Calculated properties

- TiSi2-type Al₂Ru, under uniaxial strain of +1.5% in the [010] direction, other dimensions fixed: r2SCAN (remark: without LO-TO splitting) highest Γ-point phonon frequency 473 1/cm
- C₂CsO₂ [C2/m], under uniaxial strain of +2.4% in the [010] direction, other dimensions fixed: r2SCAN (remark: without LO-TO splitting) highest Γ-point phonon frequency 1784 1/cm
- pyrite-type silica, pressure: 6 GPa: PBE0 (remark: without LO-TO splitting) highest Γ-point phonon frequency 859 1/cm; vs expt.: SiO2 (rutile (stishovite), P42/mnm) at ambient pressure: highest zone-centre phonon = 967 cm⁻¹ (Raman scattering)
- CaScZn4 [Pmmm], -1% biaxial strain in the (001) plane: PBEsol (remark: without LO-TO splitting) highest Γ-point phonon frequency 244 1/cm
- AgAlO₈Te₂ [C2/m]: r2SCAN (remark: without LO-TO splitting) highest Γ-point phonon frequency 871 1/cm
- MnAlSi [I4/mmm]: PET-OMat-S (machine-learned potential) (remark: without LO-TO splitting) highest Γ-point phonon frequency 441 1/cm
- In₇Zn₂ [P3̄1m], lattice parameters set to In₇Pb₂ values: r2SCAN (remark: without LO-TO splitting) highest Γ-point phonon frequency 92 1/cm
- ordered MgBr₀.₅I₁.₅ [Pm], under uniaxial strain of +3% in the [010] direction, other dimensions fixed: LDA (remark: without LO-TO splitting) highest Γ-point phonon frequency 270 1/cm
- O₅TeTi₃ [P31m]: rVV10 (remark: without LO-TO splitting) highest Γ-point phonon frequency 603 1/cm
- Ag₄Al₃ [Immm], (001) biaxial strain, ε = -2%: PBEsol (remark: without LO-TO splitting) highest Γ-point phonon frequency 293 1/cm
- CaSc2ZrO6 [R3], +1.2% shear strain between [11-20] and [0001]: r2SCAN (remark: without LO-TO splitting) highest Γ-point phonon frequency 660 1/cm
- Ag2Si [P4/nmm]: PET-OMAD-S (machine-learned potential) (remark: without LO-TO splitting) highest Γ-point phonon frequency 311 1/cm